Computed values

alpha-Ti in P63/mmc, at 12 GPa by GGA-PBEsol → intrinsic resistivity at 300 K 44.7 μΩ·cm [observed: Ti (α hcp, P63/mmc) at ambient pressure: resistivity 42 μΩ cm]
AuGa2 in Fm-3m, -2.4% uniaxial strain along [001] by GGA-PBEsol → intrinsic resistivity at 300 K 9.4 μΩ·cm [observed: unstrained AuGa2 (Fm-3m): resistivity 13 μΩ cm (295 K, quoted from Jan et al.)]
cubic lanthanum dihydride, +1% biaxial strain in the (001) plane by r²SCAN → intrinsic resistivity at 300 K 22.3 μΩ·cm [observed: unstrained LaH2 (Fm-3m): resistivity 30 μΩ cm (295 K)]
B2 YZn in Pm-3m, cubic by r²SCAN → intrinsic resistivity at 300 K 40.1 μΩ·cm [observed: resistivity 30 μΩ cm (β' (ordered beta-brass type), single crystal, 298 K, approximate value)]